DFT results

Compound; Space group; Case; measured; Method; Result
vacancy-ordered double perovskite cesium hexachlorotungstate(IV); -; -; a = 10.245 Å (293 K, diffraction); r²SCAN; "D_calc 4.036 g/cc; mean NN distance 2.661 Å; unit cell dimension a 10.29 Å; mean W-site bond distance (CN = 6) 2.380 Å"
RuAg; R-3m; -; -; PBEsol; "D_calc 11.69 g/cc; mean NN distance 2.710 Å; unit cell dimension a 2.710 Å; cell length c 13.99 Å; mean Ag-site bond distance (CN = 12) 2.759 Å"
TaGeSi; I4mm; -; -; PBEsol; "D_calc 10.30 g/cc; mean NN distance 2.707 Å; unit cell dimension a 3.308 Å; cell length c 8.295 Å; mean Ta-site bond distance (CN = 10) 2.726 Å"
zinc-blende CdTe; F-43m; +1.2% biaxial strain in the (001) plane; unstrained CdTe (cubic, F-43m): density 5.86 g/cm³; PBEsol; "D_calc 5.783 g/cc; mean NN distance 2.819 Å; minimum distance from Te to its nearest neighbors 2.819 Å; maximum distance from Te to its first-shell neighbors 2.819 Å; strain along the (001) plane normal -1.641 %"
ordered K1.25Na0.75S; P-43m; -; -; PBEsol; "D_calc 1.844 g/cc; mean NN distance 3.039 Å; unit cell dimension a 7.071 Å; average bond length from Na to its 4 closest atoms 3.039 Å; average bond length from K to its 4 closest atoms 3.076 Å"
thallium indium disulfide-II; -; -; a = 3.83, c = 22.23 Å (α-NaFeO2 type, 298 K); PBEsol; "D_calc 6.790 g/cc; mean NN distance 2.769 Å; unit cell dimension a 3.844 Å; cell length c 21.97 Å; mean Tl-site bond distance (CN = 6) 3.142 Å"
CsCl-type ruthenium aluminide; -; -; density 7.95 g/cm³ (B2), a = 2.992 Å (quoted from Fleischer et al.); PBEsol; "D_calc 8.065 g/cc; mean NN distance 2.578 Å; unit cell dimension a 2.976 Å; mean Ru-site bond distance (CN = 8) 2.578 Å"
L12 LuPt3; Pm-3m; -; a = 4.027 Å (X-ray powder diffraction); PBEsol; "D_calc 19.36 g/cc; mean NN distance 2.846 Å; unit cell dimension a 4.025 Å; mean Pt-site bond distance (CN = 12) 2.846 Å"
Mg3Sn2S2; R-3m; -; -; PBEsol; "D_calc 4.012 g/cc; mean NN distance 2.634 Å; unit cell dimension a 6.146 Å; cell length c 14.21 Å; mean Mg-site bond distance (CN = 2) 2.501 Å"
CuZn2O3; I4/mmm; -; -; PBEsol; "D_calc 7.005 g/cc; mean NN distance 2.111 Å; unit cell dimension a 3.003 Å; cell length c 12.74 Å; mean Cu-site bond distance (CN = 6) 2.121 Å"
ordered MgTe0.5Se0.5; Cm; -; -; PBEsol; "D_calc 3.583 g/cc; mean NN distance 2.632 Å; unit cell dimension a 16.08 Å; b-axis length 4.403 Å; cell length c 7.577 Å; lattice parameter β (conventional cell) 118.1 deg"
Ba2TeSe; P4/mmm; -; -; PBEsol; "D_calc 5.167 g/cc; mean NN distance 3.381 Å; average bond length from Se to its 6 closest atoms 3.381 Å; average bond length from Te to its 6 closest atoms 3.381 Å"